Hf2TiNiSi4 (Pm) was studied in r²SCAN, where its density of states within about 0.2 eV of the Fermi level equals 0.477 states/eV per atom.

Within WC, orthorhombic Zn₂TlNaF₆ (Pmm2) (pressure: 7.5 GPa) is found to have a calculated band gap of 3.88 eV.

orthorhombic Al₂Zn₃Ge₃N₈ (Cmm2) ((001) in-plane biaxial strain of +2.25%) was studied in GGA-PBEsol, where its density of states within about 0.4 eV of the Fermi level equals 0.020 states/eV per atom, its energy relative to the unstrained cell equals 7.519 meV/atom and its mean in-plane stress, positive in tension equals 4.827 GPa.

monoclinic Sn₃Au₃Si (Cm) was studied in PET-OMat-S (machine-learned potential) (remark: without LO-TO splitting), where its highest zone-center phonon frequency equals 245 cm-1.

rocksalt SrSe (Fm3̄m) was studied in WC, where its hole mass (harmonic mean over directions) equals 0.401 m_e.

In experiments on NbSrO3 (Pnma), the volume is 13.07 Å³/atom (diffraction). cubic NbSrO₃ was studied in AM05, where its volume equals 13.0 Å³/atom.

As measured, Cu (Fm-3m) has a volume of 11.58 Å³/atom (diffraction). Cu was studied in rSCAN, where its volume equals 11.5 Å³/atom.

cubic Co₂CaO₄ (Fd3̄m) was studied in r²SCAN, where its volume equals 10.6 Å³/atom.

GeHfO4 (P63mc) was studied in MACE-MPA-0 (machine-learned potential) (remark: without LO-TO splitting), where its highest zone-center phonon frequency equals 915 cm-1.

monoclinic ZrSi₃O₈ (P2/m) was studied in GGA-PBE, where its mean distance from the Si site to its 6 nearest neighbours equals 1.826 Å.

Within GGA-PBEsol, HfO2 (P42/nmc) (-2.4% biaxial strain in the (001) plane) is found to have a strain normal to the (001) plane of 1.223 %.

monoclinic Zn₃SnO₄ (Cm) was studied in GGA-PBEsol, where its density equals 6.025 g/cm³, its mean distance to the nearest neighbour equals 1.992 Å, its lattice constant a equals 12.24 Å, its lattice constant b equals 3.353 Å, its lattice constant c equals 5.509 Å and its β of the conventional cell equals 112.5 °.

tetragonal Sn₂RbCsCl₆ (P4/mmm) was studied in GGA-PBEsol, where its mean electron effective mass equals 0.13 m_e.

monoclinic Ge₄SSeTe₂ (Pm) was studied in GW (G₀W₀@PBE), where its calculated band gap equals 0.49 eV.

Within optB88-vdW, rhombohedral AlBiSb₂Te₆ (R3m) ((0001) in-plane biaxial strain of +1.6%) is found to have an energy relative to the unstrained cell of 3.592 meV/atom and a mean in-plane stress, positive in tension of 0.982 GPa.

Within HSEsol, LuAlO3 (R-3c) is found to have a calculated band gap of 6.83 eV.

Within optB88-vdW, hexagonal W₃NbS₈ (P6̄m2) (pressure: 1 GPa) (remark: doubtful) is found to have a density of states within about 0.4 eV of the Fermi level of 0.188 states/eV per atom.

monoclinic MoWO₆ (P2₁/m) ((001) in-plane biaxial strain of -1.5%) was studied in rev-vdW-DF2, where its longest distance from O to its first shell of neighbours equals 1.969 Å and its strain normal to the (001) plane equals 2.549 %.

A sheet of MnBr₂ was studied in PBEsol+U, where its largest spin moment on one atom equals 4.432 μB.

Within GGA-PBE, rhombohedral ZrAl₂MgO₆ (R32) (pressure: 4.5 GPa) is found to have a calculated band gap of 3.79 eV.

trigonal Co₂Rh (P3̄m1) ((0001) in-plane biaxial strain of -1%) was studied in GGA-PBEsol, where its strain normal to the (0001) plane equals 0.632 %.

Within GGA-PBEsol, monoclinic SnGeTe₂ (Cm) ([001]–[010] shear strain: +2.4%) is found to have a mean distance to the nearest neighbour of 2.918 Å, a shortest distance from Sn to its first shell of neighbours of 3.035 Å and a longest distance from Sn to its first shell of neighbours of 3.260 Å.

Within GGA-PBEsol, CdAg2Sn (Fm-3m) (on the lattice of ZnAg2Sn) is found to have a density of states within about 0.2 eV of the Fermi level of 0.307 states/eV per atom and a mean Fermi velocity of 10.38 10⁵ m/s.

Experimentally, unstrained Mo6SnS8 (R-3) has a band gap of 0 eV (a metal, no gap). Mo6SnS8 (R-3) (+1.6% uniaxial strain along [0001], other dimensions held) was studied in GGA-PBEsol, where its calculated band gap equals 0.00 eV.